First-principles data

Sr$_2$CaAg$_3$ (space group P$\bar{3}$m1, #164) was studied in DFT (r2SCAN), where its resistivity times mean free path along worst axis equals 13.2 ×10⁻¹⁶ Ω m².
Cr8Mn (space group I4/mmm) was studied in DFT (r2SCAN), where its states at the Fermi level equals 0.37 per eV per atom.
Within r2SCAN+U, VSe$_2$O$_6$ (space group P4cc, #103) is found to have a hole mass (along c) of 37 m_e.
Within DFT (r2SCAN), the Mössbauer signal from 119Sn nuclei in ScRhSn (space group P6$_3$/mmc, #194) is found to have an isomer shift against CaSnO3 or SnO2 (Sn) of 1.60 mm/s, a quadrupole splitting (Sn) of -2.16 mm/s, a field gradient Vzz (Sn) of 26.0 ×10²¹ V/m² and a field gradient's asymmetry (Sn) of 0.00.
MgAu$_3$Zn (space group P2$_1$/m, #11) was studied in DFT (r2SCAN), where its quadrupole coupling size (Zn) equals 3.28 MHz and its highest NQR line (Zn) equals 0.968 MHz.
sodium plumbate (Na$_2$PbO$_3$) (space group C2/m, #12) was studied in DFT (r2SCAN), where its energy of formation equals -1.49 eV/atom. In the lab, Na2PbO3 (phase not stated) shows a formation enthalpy of -205 kcal/mol (298 K).
C7H6FNS (space group P-1) was studied in r2SCAN+rVV10, where its distance to the next valence band equals 0.01 eV.
Within r2SCAN+U, BaCr$_2$Nb$_2$O$_{11}$ (space group C2, #5) is found to have a quadrupole coupling size (Cr) of 27.7 MHz, a highest NQR line (Cr) of 15.2 MHz, a field gradient Vzz (Nb) of 2.78 ×10²¹ V/m², a field gradient's asymmetry (Nb) of 0.87, a quadrupole coupling size (Nb) of 21.5 MHz and a highest NQR line (Nb) of 3.35 MHz.
Sr2GaSbO6 (space group Fm-3m) was studied in hybrid DFT (HSE06), where its calculated band gap equals 2.96 eV. Measurements on Sr2GaSbO6 (I4/m) find a band gap of 3.52 eV (powder, 295 K, diffuse reflectance).
Within DFT (r2SCAN), CaGa$_8$ (space group I4/mmm, #139) is found to have an absorption of a small sphere in water (400 to 700 nm) of 4.3 μm²/μm³ and an absorption of a small sphere in water (700 to 1350 nm) of 1.5 μm²/μm³.
Within r2SCAN+rVV10, RbLiPuCl$_5$ (space group C2/c, #15) is found to have an electron mass (at 2° from c) of 9.7 m_e.
Within DFT (r2SCAN), Y$_4$CuBi (space group P2$_1$/m, #11) is found to have a net moment of 0.28 μB/atom.
Cu$_2$Au$_2$Ga (space group C2/c, #15) was studied in DFT (r2SCAN), where its states at Fermi level with spin-orbit coupling equals 0.27 per eV per atom.
Within DFT (r2SCAN), MgNi$_4$Al$_3$ (space group R$\bar{3}$m, #166) is found to have a resistivity times mean free path along worst axis of 9.44 ×10⁻¹⁶ Ω m².
Within DFT (r2SCAN), α-Y$_2$NCl$_3$ is found to have a mean Bader charge (Y) of 2.10 e, a mean Bader charge (N) of -1.82 e and a mean Bader charge (Cl) of -0.79 e.
Within r2SCAN+rVV10 shifted to the HSE06 gap, TlNbH$_2$Cl$_8$ (space group P$\bar{1}$, #2) is found to have a refractive index at 589 nm (at 11° from c) of 2.07, a refractive index at 589 nm (at 25° from a) of 2.20 and a refractive index at 589 nm (at 11° from b) of 2.21.